[DFT-HSE06] MoWTa₂ (space group #216): volume = 16.5 Å³ per atom
[DFT-PBEsol] ZnTi₄ (space group #139), under biaxial strain of +1.2% in the (100) plane: volume = 16.2 Å³ per atom
[DFT-r2SCAN] MgSrBaB₂S₆ (space group #8): volume = 21.9 Å³ per atom
[DFT-PBEsol] perovskite gadolinium scandium oxide, uniaxial strain ε = -3% along [001]: volume = 12.2 Å³ per atom; vs experiment: unstrained GdScO3 (Pnma): volume 12.47 Å³/atom (diffraction)